DFT results

ordered Si₀.₂₅Ge₀.₇₅C [#215] was studied in GGA-PBE, where its calculated energy gap equals 1.77 eV.
The Ga_Sn defect in ordered Sn₀.₁₂₅Ge₀.₈₇₅ [#25] (site fraction 1/4) was studied in GGA-PBEsol (remark: doubtful: it includes the strain energy of another functional's geometry), where its energy of substitution equals -0.09 eV.
Within r²SCAN, the (101̄0) facet of C14 Laves phase Cu₃Mg₂Si (12.9 Å slab) is found to have a workfunction of 4.03 eV.
A sheet of Mo2S3Se [P21/m] (1 layer) was studied in PBE+D3(BJ), where its calculated energy gap equals 1.68 eV. In experiments on Mo2S3Se (alloy, P63/mmc), the optical gap is 1.79 eV (1 layer, photoluminescence).
magnesium acetylide [#139] was studied in GGA-PBEsol, where its calculated smallest direct gap equals 3.297 eV.
rhombohedral tungsten disulfide was studied in LDA, where its calculated energy gap equals 0.83 eV. Experiment gives it an optical gap of 2.07 eV (3R).
Within GGA-PBEsol, B20 rhodium germanide is found to have an a-axis length of 4.863 Å, a ρ of 10.14 g cm⁻³, an average nearest-neighbour interatomic distance of 2.447 Å and a shortest interatomic distance d_min of 2.447 Å. Experiment gives it a = 4.862 Å. Experiment gives RhGe (orthorhombic, Pnma) a density of 9.7 g/cm³.
The (112̄0) facet of intermetallic CoCu [#187] (7.5 Å slab) was studied in GGA-PBE, where its magnetic moment equals 0.87 Bohr magnetons per atom.